MgCd3Zn3S7 [R3m] | PBEsol+D3(BJ) | calculated smallest direct gap 1.519 eV
I₄LiNa₂Tl [Cmmm], -1% biaxial strain parallel to (010) | RS-DDH | calculated smallest direct gap 4.707 eV
CaFeO4 [I-4], on the lattice of CaRuO4 | r2SCAN+rVV10 | calculated smallest direct gap 1.485 eV
InTaO4 [Cmmm] | SCAN+rVV10 | calculated smallest direct gap 2.939 eV
CaHfV2O8 [I-4m2] | DD-r2SCANH+SOC | calculated smallest direct gap 4.976 eV
vanadium(V) fluoride [Cc], external pressure of 1 GPa | HSE06+D3(BJ) | calculated smallest direct gap 5.451 eV
SSe₄Sr₆Te [C2/m] | AM05 | calculated smallest direct gap 2.505 eV
Rb5KSOTe [P4mm] | GW (G0W0 from HSE06) | calculated smallest direct gap 2.200 eV
PRbSSe₂ [Immm] | TM | calculated smallest direct gap 1.223 eV
As₂F₂O₆Zr [P3̄m1] | evGW@r2SCAN | calculated smallest direct gap 7.954 eV
carborundum [P3m1], -1.5% biaxial strain parallel to (112̄0) | GW (G0W0 from HSE06) | calculated smallest direct gap 4.253 eV [experiment: unstrained SiC (cubic, F-43m): smallest direct gap = 6.0 eV (300 K)]
As₄Ca₂CsRb₃Sr₂ [Fmm2], external pressure of 1 GPa | HSE06 | calculated smallest direct gap 2.041 eV
Hf₂N₂O [I4/mmm] | WC | calculated smallest direct gap 2.125 eV
MgBe2SeS2 [Cc], +2.4% uniaxial strain along [001], other dimensions held | PBE0-1/3+SOC | calculated smallest direct gap 5.263 eV | energy relative to the unstrained cell 4.192 meV/atom | uniaxial stress, positive in tension 3.110 GPa
BaLu₂Se₄ [Fd3̄m] | RS-DDH | calculated smallest direct gap 3.674 eV
GaSeCl [P21/m] | BEEF-vdW | calculated smallest direct gap 2.460 eV
RbN3 [P4/mmm] | HSE06@PBE | calculated smallest direct gap 4.987 eV
Bi₄KRb₃Sr₄ [I4mm] | MN15 | calculated smallest direct gap 1.966 eV
Cs2PdF3Cl [Amm2] | TPSS | calculated smallest direct gap 1.981 eV
Cl₂CuK [I4̄2d], +1.5% biaxial strain parallel to (001) | MS1 | calculated smallest direct gap 1.678 eV
digold sulfide [Pn3̄m], +1.6% uniaxial deformation along [111], cell otherwise fixed | GLLB-SC | calculated smallest direct gap 3.255 eV
vacancy-ordered double perovskite rubidium hexachlorostannate(IV), -1% uniaxial strain parallel to [001] | GW (G0W0 from HSE06) | calculated smallest direct gap 5.637 eV [experiment: unstrained Rb2SnCl6 (Fm-3m): optical gap = 4.42 eV (powder, diffuse reflectance)]
Ga6BAs7 [R3m], on the lattice of Al6BAs7 | r2SCAN | calculated smallest direct gap 0.171 eV
B2AsP [P-4m2] | HSE06 | calculated smallest direct gap 2.031 eV
Be₂Li₂PSb [P4mm], in the Li₂Be₂PAs lattice | PBEsol | calculated smallest direct gap 0.876 eV
ordered Sc₀.₅Al₀.₅N [R3m], +1% biaxial strain parallel to (0001) | HSE06 | calculated smallest direct gap 4.326 eV
Mg2STe [P3m1], -3% uniaxial strain along [0001], other dimensions held | HSE06 | calculated smallest direct gap 2.537 eV | energy relative to the unstrained cell 5.764 meV/atom | uniaxial stress, positive in tension -2.205 GPa
BeCd₄Te₆Zn [Cm] | evGW@r2SCAN | calculated smallest direct gap 2.396 eV
cadmium carbodiimide [I4̄2d], +1.5% biaxial strain parallel to (100) | HISS | calculated smallest direct gap 4.781 eV | energy relative to the unstrained cell 1.700 meV/atom | mean in-plane stress, positive in tension 1.111 GPa
Ca6S5 [C2/m] | HSE06 | calculated smallest direct gap 1.005 eV
Cd₃MgSeTe₃ [R3m], [112̄0]–[0001] shear strain: +1.2% | PBE0 | calculated smallest direct gap 2.310 eV
lithium hexafluorotantalate [Fm3̄m] | N12-SX | calculated smallest direct gap 8.632 eV